Calculated properties

At the r2SCAN+U level, V₂PbO₇ (R3̄) shows an average volume per atom of 17.6 Å^3/atom.

According to r²SCAN, Ta₆AsSe (P2₁/m) has an average volume per atom of 18.2 Å^3/atom.

At the r²SCAN level, ZnTl₂F₄ (C2/m) shows an average volume per atom of 16.3 Å^3/atom.

According to r²SCAN, CuBSeS (Cc) has an average volume per atom of 15.4 Å^3/atom.

According to r²SCAN, CaAlSi (P63/mmc) has an average volume per atom of 22.4 Å^3/atom.

According to r²SCAN, Zn₃Cu₂Ni (P3̄m1) has an average volume per atom of 12.1 Å^3/atom.

According to r2SCAN+rVV10, GaOCl (P4/nmm) has an average volume per atom of 18.5 Å^3/atom.

At the r2SCAN+rVV10 level, InSbO₄ (P2₁/c) shows an average volume per atom of 12.1 Å^3/atom.

At the r²SCAN level, Pt₄Pr₂P₃ (I4̄m2) shows an average volume per atom of 18.5 Å^3/atom.

At the r2SCAN+rVV10 level, IrOsYb₂ (Fm3̄m) shows an average volume per atom of 18.4 Å^3/atom.

At the r²SCAN level, W₃Ti (Immm) shows an average volume per atom of 15.8 Å^3/atom.

In the lab, ZnO2H2 (P212121) shows a volume of 10.72 Å³/atom (298 K, diffraction). According to r²SCAN, ZnO₂H₂ (P2₁2₁2₁) has an average volume per atom of 10.5 Å^3/atom.